Simulation summary

Task: estimate the TPSS result for BAlP2 (space group R3m, no. 160).
Answer: hole eff. mass (directional harmonic avg.) 0.357 m₀

Experiment gives unstrained BaS (phase not stated) a smallest direct gap of 3.94 eV (2 K, at X).
Task: estimate the HSE06@PBE result for barium sulphide (BaS) (space group Fm-3m, no. 225) (on the lattice of SrS).
Answer: calculated direct band gap 2.553 eV

In experiments on unstrained Ag (Fm-3m), the volume is 16.87 Å³/atom (diffraction).
Task: estimate the PBEsol+SOC result for Ag (space group Fm-3m) (-1.5% biaxial strain in the (001) plane) (remark: doubtful: the k-mesh, or the interpolation on it, may be too coarse).
Answer: volume per atom 16.5 Å³ per atom

Task: estimate the r²SCAN result for zinc blende aluminium phosphide (space group F-43m, no. 216) (+2% uniaxial strain along [111], other dimensions held).
Answer: strain-induced change in total energy 4.501 meV/atom and uniaxial stress (tension positive) 3.510 GPa